crystal  symmetry  system  measured  theory  remark  result
KTlAl₂F₈  #65  biaxially strained by +2% in the (001) plane, cell otherwise fixed  -  PBEsol  -  mean nearest-neighbor separation 1.992 Å; shortest K nearest-neighbour distance 2.920 Å; longest K bond length in the first coordination shell 2.920 Å
Sm₃CoAlS₇  #173  -  -  PBE  -  atomic volume 21 Å³/atom
MgPb2S2Se  P3m1  -  -  WC  -  electron effective mass m* 0.52 m_0
Al2AsSb  R3m  +2.4% biaxial strain in the (10-10) plane  -  revPBE+D3(BJ)  without LO-TO splitting  ω_max(Γ) 358 cm-1
HfSnS₂Se₂  #6  +2.4% equibiaxial strain in (100)  -  PET-OMAD-S+D3(BJ) (machine-learned potential)  -  atomic volume 23 Å³/atom
Fe₆PtNi  #123  ε_[110] = -1.5%, uniaxial  -  EAM (force field)  doubtful: it relaxed to a cell whose proportions differ from the given one's by over 8%  strain energy 0.941 meV/atom; tension-positive uniaxial stress -1.713 GPa
CoNiBr₄  -  nanosheet, in-plane εxx = εyy = +2.25%  -  LDA+U  -  IP 7.1 eV
anhydrite II (CaSO₄)  -  ε_[100] = -0.8%, uniaxial  unstrained CaSO4 (Cmcm): volume 12.73 Å³/atom (diffraction)  r2SCAN  -  atomic volume 13 Å³/atom